First-principles data

| Compound | Space group | Functional | Cell volume per atom [Å3/atom] | lab value |
|---|---|---|---|---|
| Sc2Ga2SiO8 | C2/m | SevenNet-0 (machine-learned potential) | 11.0 | - |
| CoO$_2$Pd delafossite | - | GGA-PBEsol | 10.2 | - |
| ordered GeS$_{0.2}$Te$_{0.8}$ | Cm | PET-OMat-S (machine-learned potential) | 27.1 | - |
| zinc-blende gallium(III) arsenide | F$\bar{4}$3m | GGA-PBEsol | 23.0 | volume = 22.59 Å³/atom (diffraction) |